Calculated properties

* (100)-oriented tetragonal In4GeS3 surface (No. 139), 11.2 Å film: BEEF-vdW (remark: doubtful: it includes the strain energy of another functional's geometry) surface energy per unit area 0.27 J/m2
* tetragonal Nb2Ir2In (No. 127): GGA-PBEsol near-Fermi-level density of states (DOS, window half-width ≈ 0.4 eV) 0.517 states/eV per atom
* Ti3InN (C2/m), Pb substituting for In, 1 in 6: HSE near-Fermi-level density of states (DOS, window half-width ≈ 0.4 eV) 0.455 states/eV per atom
* TiNb2C (P63/mmc): SevenNet-0 (machine-learned potential) heat of formation -0.40 eV/atom
* (100)-oriented tetragonal B2NP surface (No. 115), 7.2 Å film: BEEF-vdW surface energy per unit area 1.37 J/m2
* (100)-oriented tetragonal RhCo2 surface (No. 129), 10.3 Å film: HSE (remark: doubtful: it includes the strain energy of another functional's geometry) surface energy per unit area 2.12 J/m2
* monoclinic LuH2O2Cl (No. 11): r²SCAN volume 11.5 Å3/atom [experiment: volume = 11.46 Å³/atom (140 K, diffraction)]
* Al (P4132): r2SCAN+D3(BJ)-ATM (remark: doubtful) near-Fermi-level density of states (DOS, window half-width ≈ 0.4 eV) 0.360 states/eV per atom
* (10-10)-oriented hexagonal Ti3Ni3GeSi2 surface (No. 189), 15.8 Å film: HSE near-Fermi-level density of states (DOS, window half-width ≈ 0.2 eV) 0.346 states/eV per atom
* tetragonal Ag3AuGeSb3 (No. 123): r²SCAN (remark: doubtful: the cell and its end members may not have kept one structure) ΔH_mix relative to Au4GeSb3 (Pm-3m) and Ag4GeSb3 (Pm-3m) 3.837 meV/atom
* orthorhombic Ra2MgSb2 (No. 72), neutral Mg vacancy, 30-atom cell: r²SCAN mean outward relaxation of the nearest neighbours around the defect 0.166 angstrom, max. displacement of host atoms 0.371 angstrom
* orthorhombic Au6Ag5Cu (No. 71): HSE12s computed electronic band gap 0.00 eV